Calculated properties

Cd6Te5Se (space group P31m) by SevenNet-0 (machine-learned potential) => bulk modulus B 36 GPa
Li2HfCl6 (lithium hafnium chloride) (space group R-3) by HSE06+D3 => volume 23.0 A^3/atom
NbWCr2 (space group Fm-3m), using the VWCr2 cell parameters by PBEsol => total magnetic moment per atom 0.00 μB per atom
HfZrO4 (space group Cmmm), at 12 GPa by revM06 => calculated smallest direct gap 7.603 eV
Hg3Zn5S5Se3 (space group P3m1), +2.4% biaxial strain in (0001), no Poisson relaxation by SCAN0 => calculated band-gap energy 1.55 eV
YSc5WO12 (space group P1), (001) biaxial strain, ε = +2% by r²SCAN => lowest optical phonon frequency at Γ (imaginary shown as negative) 112.7 cm-1, average high-frequency dielectric constant 4.698, orientationally averaged refractive index in the long-wavelength limit 2.167
Rb2TlI3 (space group Immm), (001) biaxial strain, ε = -0.75% by r²SCAN => strain energy per atom 0.359 meV atom⁻¹, mean in-plane normal stress in the tension-positive convention -0.163 GPa
CrTaAs2 (space group P-3m1) by r²SCAN => volume 17.4 A^3/atom
Ba4Sn3O10 (space group I4/mmm) by LDA => calculated smallest direct gap 1.790 eV
α-quartz germanium dioxide, uniaxially strained by +0.8% along [1-100] by HSE06+BSE => n(589 nm) with excitonic effects 1.842; vs expt.: unstrained GeO2 (crystalline, 4-coordinated Ge, P3121): refractive index 1.708 (at 589 nm, mean over crystal directions if anisotropic)
TiRh3 (space group Pm-3m), uniaxially strained by -3% along [111] by PBEsol => volume 13.5 A^3/atom; vs expt.: unstrained TiRh3 (Pm-3m): volume 13.96 Å³/atom (diffraction)
SiSn (space group P-6m2), (0001) biaxial strain, ε = +1% by M06-SX => calculated band-gap energy 0.52 eV